Simulation summary

| Crystal | Space group | System | Theory | Remark | Result | observed |
|---|---|---|---|---|---|---|
| Pd2Cd | P63/mmc | - | DFT-r2SCAN | - | volume 16.6 Å³ per atom | - |
| PuIn2 | Cmmm | +2.25% biaxial strain in the (100) plane | DFT-HSE06 | not the ground state | calculated band gap 0.00 eV | - |
| silica | P212121 | -0.5% biaxial strain in the (001) plane | DFT-HSE06 | - | calculated smallest direct gap 7.419 eV | unstrained SiO2 (P42/mnm): optical gap 8.75 eV (single crystal, 290 K, optical absorption threshold) |
| Ga2P2SnO8 | P-3 | - | BEEF-vdW | - | formation energy -1.80 eV per atom | - |
| Sc3Se2S2 | C2/m | - | DFT-r2SCAN | - | formation energy -2.07 eV per atom | - |
| LaZn4Ga2 | Cmmm | - | DFT-HSE06 | - | bulk modulus 73 GPa | - |
| Y3Ga2Al2N7 | R3m | - | PET-OMat-S (machine-learned potential) | without LO-TO splitting | highest zone-center phonon 659 cm⁻¹ | - |
| LuTaN2O | P4mm | at 10 GPa | DFT-r2SCAN | - | electron effective mass 0.24 electron masses | - |
| Ti8P2Sb5As | Fmm2 | - | DFT-r2SCAN | doubtful: it includes the strain energy of another functional's geometry | formation energy -0.73 eV per atom | - |
| delafossite YCuO2 | R-3m | -2.4% biaxial strain in the (10-10) plane | G0W0+BSE | - | binding energy of the lowest direct exciton 0.758 eV; energy of the lowest bright exciton 3.285 eV; refractive index at 589 nm with excitons 2.434 | - |
| Zr2Pt2Se7Te | P3m1 | +3.6% shear strain between [1-100] and [11-20] | HSE06+D3(BJ) | - | density of states within about 0.4 eV of the Fermi level 0.102 states/eV per atom | - |
| Ga2Al2NP3 | Cm | -1% biaxial strain in the (100) plane | DFT-HSE06 | - | calculated band gap 0.94 eV | - |
| HgZn4S2Te3 | Cm | - | LAK | - | calculated band gap 1.22 eV | - |
| AlCoNiCu | Pmmm | - | SevenNet-0 (machine-learned potential) | doubtful: it relaxed to a cell whose proportions differ from the given one's by over 8% | bulk modulus 158 GPa | - |
| Ni2AuIn2 | P3m1 | - | DFT-r2SCAN | doubtful: it includes the strain energy of another functional's geometry | formation energy -0.17 eV per atom | - |
| ZrMn6Ge6 | P6/mmm | spins 120° order | rVV10 | - | calculated band gap 0.00 eV | - |